Crystal	Space group	System	Theory	Remark	Result	observed
La₄Pt₃Cu	Pmm2	Al(Pt) defect (site 3 of 3), site fraction 1/12	HSE06	doubtful: it includes the strain energy of another functional's geometry	ΔE_sub 1.92 eV	-
Cu3AlTe4	P-43m	Co substituting for Al, 1 in 4	r2SCAN	doubtful	ΔE_sub 1.25 eV	-
Ag₃SbTe₄	Pmn2₁	Si(Sb) defect, site fraction 1/4	BEEF-vdW	doubtful: it includes the strain energy of another functional's geometry	ΔE_sub -0.23 eV	-
Mg₃CdIr₄Rh₄Al₄	P-43m	-	PBEsol	doubtful	DOS within ~0.4 eV of E_F 0.359 states/eV per atom	-
HfRuPdGa	I-4m2	Zr(Hf) defect, site fraction 1/8	PBEsol	-	DOS within ~0.4 eV of E_F 0.313 states/eV per atom	-
HfPtGe(10-10) surface	P-62m	film 11.6 angstroms in thickness	HSE06	-	DOS within ~0.2 eV of E_F 0.483 states/eV per atom	-
WMo14Al	P4/mmm	-	HSE06	-	DOS within ~0.4 eV of E_F 0.442 states/eV per atom	-
BaHf₃N₄	P6₃/mmc	P(N) defect (3-fold site), site fraction 1/24	mBEEF	-	DOS within ~0.4 eV of E_F 0.264 states/eV per atom	-
PdNi₂Al₃(110) surface	P4/mmm	film 6.2 angstroms in thickness	PBEsol	-	surface energy σ 1.66 J/m2	-
Ba₉In₄	P-1	-	r2SCAN	-	DOS within ~0.4 eV of E_F 1.112 states/eV per atom	-
CuCoNiS₄	Imma	neutral V(S) defect (next to 2 Co, 1 Cu and 1 Ni), periodic cell with 28 atoms	HSE06	-	DOS within ~0.4 eV of E_F 0.153 states/eV per atom	-
Cu₅Al₄	I4/mmm	Pd(Cu) defect (next to 4 Al and 8 Cu), site fraction 1/15	r2SCAN+rVV10	-	ΔE_sub -1.28 eV	-
NbRuNiAl(110) surface	F-43m	film 4.3 angstroms in thickness	HSE06	-	calculated bandgap 0.00 eV	-
gamma-titanium monoaluminide	-	Ag(Ti) defect, site fraction 1/16	r2SCAN	-	a-axis length 2.824 Å; unit cell dimension c 4.038 Å; mean dopant-site bond length (CN = 12) 2.845 Å; per-atom volume change ΔV/V_0 0.302 %	-
V₃SiC(001) surface	Pnma	film 22.2 angstroms in thickness	HSE06	-	work function φ 4.24 eV	-
hexagonal titanium diboride	-	Cl(B) defect, site fraction 1/16	HSE06	doubtful: it includes the strain energy of another functional's geometry	ΔE_sub 9.65 eV	-
K₂Na₂Ag₂SbBi	Pm	-	LDA	-	effective mass of electrons 0.31 m_0	-
Lu₂Sc₂Cu₄O₄SeS₃	I4mm	-	r2SCAN	-	mass density 6.696 g/cc; mean NN distance 2.249 Å; a-axis length 5.250 Å; unit cell dimension c 16.79 Å; average distance from Se to its 4 nearest neighbors 2.528 Å; average distance from S to its 4 nearest neighbors 2.382 Å	-
Hf₂ZrNbN₄(11-20) surface	R-3m	film 4.7 angstroms in thickness	LDA	doubtful: it includes the strain energy of another functional's geometry	surface energy σ 3.24 J/m2	-
barium trisulfide	Aea2	-	PBEsol	-	calculated bandgap 1.00 eV	BaS3 (P-421m): optical gap 2.6 eV (give or take 0.1, at room temperature, from a Tauc plot of transmittance, on a polycrystalline film)
TiTaVNbO₈	Pmm2	-	optB88-vdW	-	formation energy from the elements -2.85 eV/atom	-
Mg₄Sc₅Al	P4/mmm	-	MACE-MPA-0 (machine-learned potential)	-	elastic constant C44 57.33 GPa; Poisson's ratio ν_H in the Hill approximation 0.257; speed of sound (longitudinal, polycrystalline) 6.156 km/s; transverse wave speed c_T in a polycrystalline solid 3.518 km/s; Debye temperature from elastic constants 413.1 K	-
Ag₂CdGeTe₄	I-4	-	r2SCAN+D3(BJ)	-	calculated bandgap 0.39 eV	-
PtAgCuAl₉	P4mm	-	r2SCAN	-	DOS within ~0.4 eV of E_F 0.284 states/eV per atom	-